Benchmark for PtBiSe (P213)

Lattice constant a. In the lab it is 6.42 Å. Calculations give 6.447 Å with PBEsol and 6.505 Å with r2SCAN.